{"formula": "Cd4SSe3", "sg": "#10", "case": "at 6 GPa", "xc": "optB88-vdW", "theoretical E_gap [eV]": 0.00}
{"formula": "Sn2SSe3", "sg": "#164", "case": "-1.5% equibiaxial strain in (0001)", "xc": "PBE0@PBE", "theoretical E_gap [eV]": 1.67}
{"formula": "InAlSb2", "sg": "P3m1", "case": "+1% uniaxial strain along [11-20]", "xc": "HSE", "theoretical E_gap [eV]": 0.87}
{"formula": "L10 NiFe", "case": "-1.5% axial strain in the [001] direction", "xc": "WC", "theoretical E_gap [eV]": 0.00}
{"formula": "CrPdOSe", "sg": "#8", "xc": "LAK", "theoretical E_gap [eV]": 0.00}
{"formula": "Mg4CdZnAs4", "sg": "#6", "xc": "vdW-DF-cx", "theoretical E_gap [eV]": 0.49}
{"formula": "L10 AgAu", "sg": "P4/mmm", "case": "+2% uniaxial strain along [100]", "xc": "optB88-vdW", "theoretical E_gap [eV]": 0.00}
{"formula": "In3Na5O4", "sg": "#25", "case": "+1% axial strain in the [010] direction", "xc": "r²SCAN", "theoretical E_gap [eV]": 0.00}
{"formula": "ScInN2", "sg": "P4/mmm", "case": "+3% uniaxial strain along [001], other dimensions held", "xc": "GGA-PBE", "remark": "doubtful: the gap is so narrow that the bands may be crossed or inverted", "theoretical E_gap [eV]": 0.11}
{"formula": "simple cubic Sb", "case": "at 8 GPa", "expt.": "Sb (amorphous) at ambient pressure: band gap = 0.1 eV", "xc": "GGA-PBE", "theoretical E_gap [eV]": 0.00}
{"formula": "YTaO4", "sg": "#115", "case": "at 6 GPa", "expt.": "YTaO4 (phase not stated) at ambient pressure: optical gap = 5.0 eV (luminescence excitation spectrum)", "xc": "GGA-PBE", "theoretical E_gap [eV]": 2.39}
{"formula": "ZrGe3O8", "sg": "#21", "case": "-2% equibiaxial strain in (100)", "xc": "GGA-PBEsol", "theoretical E_gap [eV]": 2.67}
{"formula": "Ge9Si5", "sg": "#160", "case": "+0.8% equibiaxial strain in (0001)", "xc": "GGA-PBEsol", "theoretical E_gap [eV]": 0.39}
{"formula": "GeSi2N4", "sg": "#6", "case": "under biaxial strain of +2.4% in the (100) plane, other dimensions fixed", "xc": "GFN1-xTB (tight binding)", "theoretical E_gap [eV]": 3.10}
{"formula": "In3PAsSb", "sg": "#44", "case": "+0.75% equibiaxial strain in (001)", "xc": "PBEsol+D3", "theoretical E_gap [eV]": 0.00}
{"formula": "Si8GeCSn6", "sg": "#8", "case": "+1.6% axial strain in the [001] direction", "xc": "GGA-PBEsol", "theoretical E_gap [eV]": 0.00}
{"formula": "SnO", "sg": "#31", "case": "under +3.6% shear between [001] and [100]", "expt.": "unstrained SnO (P4/nmm): band gap = 0.7 eV (indirect, approximate)", "xc": "LDA (VWN)", "theoretical E_gap [eV]": 1.25}
{"formula": "In2NAs", "sg": "P3m1", "case": "-1% biaxial strain in the (0001) plane", "xc": "GGA-PBE", "theoretical E_gap [eV]": 0.00}
{"formula": "orthorhombic NiGe", "sg": "#62", "case": "uniaxial strain ∥ [100]: +1.6%, transverse dimensions constant", "xc": "GGA-PBEsol", "theoretical E_gap [eV]": 0.00}
{"formula": "Mg4HfTiO8", "sg": "#17", "xc": "r²SCAN", "theoretical E_gap [eV]": 4.08}
{"formula": "Zn4WO7", "sg": "#216", "case": "under biaxial strain of +2% in the (111) plane, other dimensions fixed", "xc": "HSE06@PBE", "theoretical E_gap [eV]": 4.51}
{"formula": "Pb2LaNbO6", "sg": "#12", "xc": "SCAN", "theoretical E_gap [eV]": 2.20}
{"formula": "RbH", "sg": "#225", "case": "constrained to the CsH lattice", "expt.": "unstrained RbH (Fm-3m): optical gap = 4.91 eV (at an unstated temperature, by optical transmission)", "xc": "GW (G0W0 from PBE)", "theoretical E_gap [eV]": 5.27}
{"formula": "MoSTe", "sg": "#160", "case": "-0.8% equibiaxial strain in (0001)", "xc": "GW (G0W0 from PBE)", "theoretical E_gap [eV]": 0.85}
{"formula": "WMo3S6Se2", "sg": "#6", "case": "+1% axial strain in the [010] direction", "xc": "PBE0@PBE", "theoretical E_gap [eV]": 1.99}
{"formula": "NbOSe", "sg": "#65", "xc": "WC", "theoretical E_gap [eV]": 0.00}
{"formula": "Zn3S2Te", "sg": "#156", "xc": "HSE", "theoretical E_gap [eV]": 1.17}
{"formula": "MgZnO2", "sg": "#156", "case": "ordered P3m1 structure with 50% unlike-atom pairs", "expt.": "MgZnO2 (alloy, P63mc): band gap = 4.5 eV (film)", "xc": "HSE06@PBE", "theoretical E_gap [eV]": 3.59}
{"formula": "TiNbCo4Al2", "sg": "#115", "case": "-1% equibiaxial strain in (001)", "xc": "GGA-PBE", "theoretical E_gap [eV]": 0.00}
{"formula": "Mg2ZnO3", "sg": "#164", "case": "-1.2% axial strain in the [0001] direction", "xc": "r²SCAN", "theoretical E_gap [eV]": 3.97}
{"formula": "Sn3SiC4", "sg": "#215", "case": "+1% equibiaxial strain in (001)", "xc": "GW (G0W0 from PBEsol)", "theoretical E_gap [eV]": 2.08}
{"formula": "cubic SrHfO3", "sg": "Pm-3m", "case": "at 5 GPa", "expt.": "SrHfO3 (cubic perovskite, Pm-3m) at ambient pressure: band gap = 6.1 eV", "xc": "HSEsol", "theoretical E_gap [eV]": 5.26}